[DFT (r2SCAN)] tricobalt tetrasulfide (space group Fd-3m): formation energy per atom = -0.54 eV per atom; vs experiment: formation enthalpy -360 kJ/mol (298 K, thermochemical tables)
[DFT (r2SCAN)] ScAsTe (space group Pnma): formation energy per atom = -1.08 eV per atom
[r2SCAN+rVV10] PuRhBi (space group Pnma): formation energy per atom = -0.62 eV per atom
[DFT (r2SCAN)] Fe2Al (space group P-3m1): formation energy per atom = -0.23 eV per atom
[hybrid DFT (HSE06)] Li16NiFe8B7O32 (space group C2): formation energy per atom = -2.10 eV per atom
[DFT (r2SCAN)] Ta7Nb8PtC16 (space group P-1): formation energy per atom = -0.51 eV per atom
[DFT (r2SCAN)] SnTaS2 (space group P63/mmc): formation energy per atom = -0.94 eV per atom
[r2SCAN+rVV10] Sc6Pt5 (space group I4/mmm): formation energy per atom = -1.17 eV per atom
[DFT (r2SCAN)] lithium hexafluorogermanate (space group P321): formation energy per atom = -2.96 eV per atom
[r2SCAN+rVV10] NaTlO2 (space group R-3m): formation energy per atom = -1.27 eV per atom
[r2SCAN+rVV10] calcite-type indium borate (space group R-3c): formation energy per atom = -2.34 eV per atom
[r2SCAN+rVV10] RuHg7As16 (space group P1): formation energy per atom = 0.10 eV per atom